Calculated properties

rhombohedral Na$_{3}$CoGa$_{3}$O$_{8}$ (R-3m, No. 166); HSE; magnitude of the largest Co magnetic moment within atomic spheres: 1.08 μB
cubic SrCu$_{4}$Au$_{3}$O$_{12}$ (Im-3, No. 204); HSE; magnitude of the largest Cu magnetic moment within atomic spheres: 1.03 μB
triclinic CsTlCo$_{2}$Br$_{8}$ (P-1, No. 2); HSE; magnitude of the largest Co magnetic moment within atomic spheres: 2.86 μB; magnitude of the largest Br magnetic moment within atomic spheres: 0.16 μB
monoclinic YCrSnO$_{6}$ (Cc, No. 9); HSE; magnitude of the largest Cr magnetic moment within atomic spheres: 0.99 μB
CsNiH3 (P63/mmc); HSE; magnitude of the largest Ni magnetic moment within atomic spheres: 1.11 μB
perovskite InCrO$_{3}$; HSE; magnitude of the largest Cr magnetic moment within atomic spheres: 2.44 μB; vs lab value: ordered moment 2.5 μB (for Cr, 1.5 K, neutron powder diffraction)
triclinic MgCo$_{2}$(PO$_{4}$)$_{2}$F$_{2}$ (P-1, No. 2); HSE; magnitude of the largest Co magnetic moment within atomic spheres: 3.12 μB; magnitude of the largest O magnetic moment within atomic spheres: 0.13 μB
monoclinic ordered Rb$_{1.5}$K$_{0.5}$O$_{3}$ (C2/c, No. 15); HSE; magnitude of the largest O magnetic moment within atomic spheres: 0.29 μB
hexagonal Ca(BF$_{4}$)$_{3}$ (P6$_{3}$/m, No. 176); HSE; magnitude of the largest F magnetic moment within atomic spheres: 0.16 μB
monoclinic Zn$_{3}$Co$_{3}$(AsO$_{4}$)$_{4}$ (P2$_{1}$/c, No. 14); HSE; magnitude of the largest Co magnetic moment within atomic spheres: 2.61 μB
monoclinic TaNb$_{2}$Se$_{4}$S$_{2}$ (Cm, No. 8); HSE; magnitude of the largest Nb magnetic moment within atomic spheres: 0.57 μB; magnitude of the largest Ta magnetic moment within atomic spheres: 0.41 μB
monoclinic Ce$_{2}$PrNd$_{3}$N$_{6}$ (C2/m, No. 12); HSE (remark: 4f moments left out); magnitude of the largest Ce magnetic moment within atomic spheres: 0.72 μB
CsRb2UCl6 (P21/c); HSE; magnitude of the largest U magnetic moment within atomic spheres: 2.72 μB
orthorhombic NaAgMnBr$_{4}$ (Imma, No. 74); HSE; magnitude of the largest Mn magnetic moment within atomic spheres: 4.45 μB
monoclinic Na$_{3}$CeSn$_{2}$S$_{6}$ (C2/m, No. 12); HSE; magnitude of the largest Ce magnetic moment within atomic spheres: 0.99 μB
NaCdMnCl5 (C2/c); HSE; magnitude of the largest Mn magnetic moment within atomic spheres: 4.33 μB